Calculated properties

| crystal | space group | system | method | remark | result | observed |
|---|---|---|---|---|---|---|
| Ti2CoGa | F-43m | - | DFT-PBEsol | without LO-TO splitting | highest Γ-point phonon frequency 280 1/cm | - |
| MgSeO4 | I-4 | -1.5% biaxial strain in the (001) plane | DFT-r2SCAN | - | length of lattice vector a 5.287 Å; unit-cell edge length c 7.839 Å; theoretical density 2.535 g/cm3; average nearest-neighbor distance ⟨dNN⟩ 1.687 Å; d_min(O–first shell) 1.637 Å; d_max from O to its first coordination shell 1.637 Å | - |
| ordered GaP₀.₂₅As₀.₂₅Sb₀.₅ | Amm2, #38 | - | PBEsol+SOC | - | calculated Eg 0.0 eV | - |
| Ag2SiSe3 | P21/c | -3.6% uniaxial strain along [010], other dimensions held | DFT-r2SCAN | - | frequency of the lowest Γ-point optical mode (negative values denote imaginary frequencies) 21.51 1/cm | - |
| Ca2V2O7 | C2/m | - | DFT-PBEsol | - | GH 30.03 GPa; isotropic Young's modulus in the Voigt–Reuss–Hill (VRH) scheme 79.78 GPa; Poisson's ratio νH in the Hill approximation 0.329; polycrystalline P-wave velocity 6.223 km/s; polycrystalline transverse sound velocity 3.144 km/s | - |
| CoRuZrSc | F4̄3m, #216 | - | DFT-r2SCAN | doubtful: a missing or small moment may come from starting with too little spin, or none | DOS within ~0.2 eV of EF 0.432 states/eV per atom; mean Fermi velocity ⟨vF⟩ 3.565 10⁵ m/s | - |
| ZrCaO₃ | R3c, #161 | - | DFT-PBEsol | - | cell volume per atom 13 Å^3/atom | ZrCaO3 (Pm-3m): volume = 12.99 Å³/atom (diffraction) |
| AlScCO | P6₃mc, #186 | - | DD-PBE0 | - | calculated minimum vertical band gap 3.225 eV | - |
| NiPdTe₄ | P2/m, #10 | - | rVV10 | - | DOS within ~0.4 eV of EF 0.567 states/eV per atom; highest phonon frequency at q = 0 for the cell used in the calculation 199.8 1/cm | - |
| PbSnBa₂O₆ | C2/m, #12 | -1% uniaxial deformation along [100] | MACE-MPA-0 (machine-learned potential) | - | ΔE vs. the undeformed cell 0.790 meV atom⁻¹; σ_uniaxial (tensile > 0) -1.632 GPa | - |
| RhFe₃ | Pm3̄m, #221 | - | DFT (LDA) | not the ground state | DOS within ~0.2 eV of EF 1.466 states/eV per atom; mean Fermi velocity ⟨vF⟩ 3.882 10⁵ m/s; largest local magnetic moment (spin contribution) 0.000 μB; spin polarization near EF -44.50 % | - |
| Ra2ZnSO6 | Fm-3m | - | DFT (LDA) | - | frequency of the lowest Γ-point optical mode (negative values denote imaginary frequencies) -113.2 1/cm | - |
| B₂Al₄N₃As₃ | P3m1, #156 | - | vdW-DF2 | - | cell volume per atom 16 Å^3/atom | - |
| ordered SnS₀.₂₅Se₀.₅Te₀.₂₅ | P2/m, #10 | at the lattice parameters of Pb₄SSe₂Te | DFT-r2SCAN | - | average nearest-neighbor distance ⟨dNN⟩ 3.074 Å; average distance from the Sn site to its 6 nearest neighbors 3.113 Å | - |
| Nb₃Ta₄ | P6/mmm, #191 | - | DFT-PBEsol | - | stiffness matrix element C33 314.9 GPa; stiffness matrix element C44 31.48 GPa; highest phonon frequency at q = 0 for the cell used in the calculation 325.7 1/cm; Poisson's ratio νH in the Hill approximation 0.382; polycrystalline P-wave velocity 4.443 km/s; polycrystalline transverse sound velocity 1.944 km/s | - |
| AlZr₄C₂As | P6̄m2, #187 | - | PET-OMAD-S (machine-learned potential) | - | bulk modulus B 133 GPa | - |